DFT results

orthorhombic Pb4SSe3 in Pmmm by PET-OMAD-S (machine-learned potential) => energy of formation -0.53 eV/atom
4H-zinc sulfide, under biaxial strain of -0.8% in the (0001) plane by PET-OMat-S+D3(BJ) (machine-learned potential) => energy relative to the unstrained cell 1.198 meV/atom, mean in-plane stress, positive in tension -1.260 GPa
rhombohedral Co4GeSi3 in R3, +1% uniaxial strain parallel to [0001] by GFN1-xTB (tight binding) => lowest optical phonon at the zone centre (negative if imaginary) 143.5 cm⁻¹
hexagonal CsLaO2 (cesium lanthanum oxide) in P63/mmc, using the CsInO2 cell parameters by DFT-PBE => hole mass (harmonic mean over directions) 1.451 m_e
orthorhombic La-Ni-Sn compound LaNiSn in Pnma by DFT-PBE => volume 22.6 Å³/atom
ferric chloride, isolated sheet by DFT (r2SCAN) (remark: doubtful) => hole mass (harmonic mean over directions) 4.502 m_e
tetragonal Zn2SeTe in P-4m2 by PW91 => computed band gap 0.98 eV; vs measured: ZnSe0.5Te0.5 (alloy, F-43m): band gap 2.3 eV
fluorite-type LuH2 in Fm-3m, +1.5% biaxial strain in the (110) plane by DFT (LDA) => volume 10.2 Å³/atom; vs measured: unstrained LuH2 (Fm-3m): volume 10.62 Å³/atom (diffraction)
monoclinic lithium nickel oxide in C2/m by DFT-PBE => density 4.694 g/cm³, mean distance to the nearest neighbour 1.958 Å, lattice constant a 5.204 Å, lattice constant b 2.806 Å, lattice constant c 5.120 Å, β of the conventional cell 112.5 °; vs measured: LiNiO2 (rhombohedral CsCl2I type, R-3m): density 4.81 g/cm³
monoclinic Y6ScInN8 (yttrium scandium indium nitride) in C2/m by PET-OMat-S (machine-learned potential) (remark: without LO-TO splitting) => top optical phonon 557 cm-1
germanium monosulfide, isolated sheet, using the GeSe cell parameters by DFT (LDA) => electron affinity 3.72 eV
tetragonal BaAl2HfO6 (barium aluminum hafnium oxide) in P4/mmm, at 10 GPa by revTPSS => volume 10.0 Å³/atom
GeMoS3 in P21/m by DFT-PBEsol => mean distance from the Ge site to its 6 nearest neighbours 2.591 Å
orthorhombic HfZrNb2N4 (hafnium zirconium niobium nitride) in Pmm2, under biaxial strain of +2% in the (001) plane by r2SCAN+rVV10 => density of states within about 0.2 eV of the Fermi level 0.420 states/eV per atom
rhombohedral CdHgSeTe in R3m by optB86b-vdW (remark: doubtful: it includes the strain energy of another functional's geometry) => energy of formation -0.25 eV/atom
InFe3O6 in C2/m by PBE+U => energy of formation -1.67 eV/atom